First-principles data

crystal; symmetry; system; lab value; method; remark; result
spinel Co2AlO4; -; -; -; DFT (PBEsol); -; max. atomic spin moment ms 2.724 μ_B
intermetallic Mn3PtNi8; C2/m; -; -; MACE-MPA-0 (machine-learned potential); -; lowest q = 0 optical phonon frequency ν_opt (minus sign if imaginary) 102.2 cm-1
intermetallic IrAl3; C2/m; -; -; PET-OMat-S (machine-learned potential); -; volume 14.8 Å³ per atom
ordered Sc0.5In0.5N; Pmm2; +0.75% biaxial strain in the (001) plane; -; DFT (PBEsol); -; electron effective mass 0.23 m_0
ordered PtS0.5Se1.5; P-1; -; -; DFT-LDA; -; theoretical bandgap energy 0.00 eV
calcium zinc oxide CaZn3O4; P3m1; -; -; rigid-ion Morse (force field); -; "C11 147.7 GPa; C12 91.54 GPa; C13 94.51 GPa; C33 201.9 GPa; C44 -8.02 GPa"
Cu3GeO4; Cm; on the lattice of Sn3GeO4; -; rVV10; -; "N(E) within ~0.2 eV of EF 0.773 states/eV per atom; spin polarization near the Fermi level 2.59 %; max. atomic spin moment ms 0.091 μ_B"
LuInN2; P4/mmm; -; -; MACE-MPA-0 (machine-learned potential); -; bulk elastic modulus 179 GPa
chromium titanium niobium nitride CrTiNbN3; P-3m1; -; -; DFT-LDA; -; net magnetic moment μ 0.33 Bohr magnetons per atom
SiO2; P6_222; +2.4% biaxial strain in the (10-10) plane; unstrained SiO2 (P42/mnm): optical gap = 8.75 eV (single crystal, 290 K, optical absorption threshold); HSE06@PBE; -; theoretical Eg^dir 7.320 eV
cubic CsPbBr3; Pm-3m; -; "a = 5.874 Å (perovskite, high-temperature form); CsPbBr3 (orthorhombic, Pnma): density = 4.86 g/cm³"; r2SCAN meta-GGA; -; "density 4.585 g/cc; mean nearest-neighbour distance 3.218 angstrom; length of lattice vector a 5.944 angstrom; average of the 2 shortest interatomic distances from the Br site 2.972 angstrom"
cobalt rhodium nickel phosphide Co2RhNiP2; P-62m; at 10 GPa; -; DFT (PBE); -; relative change in volume ΔV/V0 -4.435 %
InGaO3; R32; -; InGaO3 (β-Ga2O3 type, C2/m): band gap = 3.3 eV (approximate); HSEsol; -; theoretical Eg^dir 3.066 eV
intermetallic Pd2Ni2AuIn5; Pm; +1% biaxial strain in the (001) plane; -; DFT (PBEsol); doubtful; "N(E) within ~0.2 eV of EF 0.410 states/eV per atom; strain energy 1.593 meV atom⁻¹"
SnCSi6; R3m; -; -; GFN1-xTB (tight binding); -; volume 19.8 Å³ per atom
TiPd2Ag; Fm-3m; -; -; DFT (PBEsol); -; lowest q = 0 optical phonon frequency ν_opt (minus sign if imaginary) 130.4 cm-1